TiCo (Pm-3m): calculated and measured properties

Lattice constant a: calculated: DFT-PBEsol 2.937 Å | experiment: 2.992 Å (X-ray diffraction)
C12: calculated: DFT-PBEsol 150.8 GPa; PET-OMat-S (machine-learned potential) 108.4 GPa; EAM (force field) 127.3 GPa; DFT (r2SCAN) 102.8 GPa; DFT-PBE 119.1 GPa | experiment: 129 GPa (rectangular parallelepiped resonance)
Young's modulus: calculated: DFT (r2SCAN) 222.7 GPa; DFT-PBEsol 143.6 GPa; EAM (force field) 83.49 GPa; DFT-PBE 176.8 GPa; PET-OMat-S (machine-learned potential) 163.1 GPa | experiment: 143 GPa
C11: calculated: EAM (force field) 132.6 GPa; PET-OMat-S (machine-learned potential) 221.3 GPa; DFT-PBEsol 229.3 GPa; DFT (r2SCAN) 274 GPa; DFT-PBE 257.4 GPa | experiment: 203 GPa (rectangular parallelepiped resonance)
Bulk modulus: calculated: PET-OMat-S (machine-learned potential) 146 GPa; vdW-DF-cx 184.7 GPa; DFT-PBE 165.2 GPa; DFT (r2SCAN) 160.6 GPa; EAM (force field) 129 GPa; optB86b-vdW 171.2 GPa; DFT-PBEsol 179 GPa | experiment: 154 GPa
Formation energy: calculated: DFT-PBE -0.388 eV/atom; PET-OMat-S (machine-learned potential) -0.396 eV/atom; WC -0.423 eV/atom; MACE-MPA-0 (machine-learned potential) -0.385 eV/atom; optB86b-vdW -0.419 eV/atom; DFT-PBEsol -0.412 eV/atom; MS-PBEl -0.526 eV/atom; DFT (r2SCAN) -0.434 eV/atom | experiment: -82.6 kJ/mol, or -0.428 eV/atom (formation enthalpy, 298 K, direct synthesis calorimetry)
Debye temperature: calculated: DFT-PBEsol 394.1 K; DFT-PBE 450.9 K; EAM (force field) 304.6 K; PET-OMat-S (machine-learned potential) 428.8 K; DFT (r2SCAN) 507.6 K | experiment: 400 K (from elastic constants, quoted from Siethoff)
C44: calculated: DFT-PBEsol 65.63 GPa; EAM (force field) 87.65 GPa; PET-OMat-S (machine-learned potential) 66.1 GPa; DFT (r2SCAN) 88.86 GPa; DFT-PBE 68.07 GPa | experiment: 68 GPa (rectangular parallelepiped resonance)
Shear modulus: calculated: DFT-PBEsol 52.55 GPa; DFT-PBE 66.72 GPa; PET-OMat-S (machine-learned potential) 62.05 GPa; DFT (r2SCAN) 87.79 GPa; EAM (force field) 29.99 GPa | experiment: 54 GPa
Band gap: calculated: GW (G0W0@PBEsol) 0.00 eV; revTPSS 0.00 eV; mTASK 0.00 eV; rev-vdW-DF2 0.00 eV; rSCAN 0.00 eV; DFT (LDA) 0.00 eV; AM05 0.00 eV; DFT (r2SCAN) 0.00 eV; optB86b-vdW 0.00 eV; DFT-PBEsol 0.00 eV; PBEsol+DMFT 0.00 eV; BEEF-vdW 0.00 eV; DFT-PBE 0.00 eV; vdW-DF-cx 0.00 eV | experiment: 0 eV (a metal, no gap)